Task: estimate the HSE06 hybrid DFT result for Np₂Rb₃ScTe₆ (space group C2/m).
Answer: calculated least direct gap 1.83 eV

Q: What does r2SCAN meta-GGA give for Al₅Co₄Mn (space group P4/mmm)?
A: The resistivity times mean free path along worst axis is 86.1 ×10⁻¹⁶ Ω m².

Q: What does r2SCAN+U give for Ba6UO8 (space group Fm-3m)?
A: The colour CIELAB (L*) is 33, the colour CIELAB (a*) is -9, the colour CIELAB (b*) is -3 and the colour CIELAB (C*) is 10.

Q: What does HSE06 hybrid DFT give for Ba₄LaO₁₂Pd₃ (space group C2/m)?
A: The calculated band gap is 0.0 eV.

Q: What does r2SCAN meta-GGA give for CaPd₄Sn₂ (space group I4/mcm)?
A: The states at Fermi level with spin-orbit coupling is 0.36 per eV per atom.

Task: estimate the r2SCAN meta-GGA result for GaIrMg (space group I2₁2₁2₁).
Answer: states at the Fermi level 0.25 per eV per atom

Q: What does r2SCAN meta-GGA give for BaGd₂O₅Zn (space group Pnma)?
A: The elastic constant (C44) is 53.7 GPa, the elastic constant (C55) is 80.8 GPa and the elastic constant (C66) is 33.9 GPa.

Q: What does r2SCAN meta-GGA give for CrRh₃ (space group P6₃/mmc)?
A: The field gradient Vzz (Cr) is -0.05 ×10²¹ V/m², the field gradient's asymmetry (Cr) is 0.00, the quadrupole coupling size (Cr) is 0.169 MHz, the highest NQR line (Cr) is 0.085 MHz, the field gradient Vzz (Rh) is -0.89 ×10²¹ V/m² and the field gradient's asymmetry (Rh) is 0.77.

Task: estimate the r2SCAN meta-GGA result for AgPd₅S (space group P4/mmm).
Answer: resistivity times mean free path along worst axis 18.3 ×10⁻¹⁶ Ω m²

Task: estimate the r2SCAN meta-GGA result for HP-Bi₂O₃.
Answer: gap slope with pressure -22.2 meV/GPa, calculated gap slope with log volume 0.92 eV, calculated least direct gap slope with log volume 0.92 eV and hydrostatic bulk modulus 41.5 GPa
In experiments on Bi2O3 (P31c), the bulk modulus is 32.8 GPa (equation of state from high-pressure diffraction).

Task: estimate the r2SCAN+rVV10 shifted to the HSE06 gap result for Cu2GaAlTe4 (space group I-4).
Answer: refractive index at long wavelengths 3.00, electronic permittivity 9.03, refractive index at 589 nm 3.64, birefringence at long wavelengths 0.011, birefringence at 589 nm 0.039 and onset of direct absorption at 1 per μm 1.78 eV

Q: What does r2SCAN meta-GGA give for GaIn₆Mg₂ (space group C2/m)?
A: The width of hyperbolic range is 0.00 eV and the mean interband ε2 from 800 to 2500 nm is 78.

Q: What does r2SCAN meta-GGA give for BiLa₂Ni₄Sb₃ (space group P-4m2)?
A: The volume is 21 Å³ per atom.

Task: estimate the HSE06 hybrid DFT result for Be₃FeOs₂ (space group P6₃/mmc).
Answer: calculated band gap 0.0 eV

Q: What does r2SCAN meta-GGA give for PdSc₂Zn₆ (space group C2/m)?
A: The interband ε2 (0.5 eV) is 86, the interband ε2 (0.75 eV) is 72, the interband ε2 (1 eV) is 47, the interband ε2 (1.25 eV) is 33, the interband ε2 (1.5 eV) is 23 and the interband ε2 (2 eV) is 15.

Q: What does r2SCAN meta-GGA give for C₃Cu₃Mo₄Sc₂ (space group C2/c)?
A: The states at the Fermi level is 0.50 per eV per atom.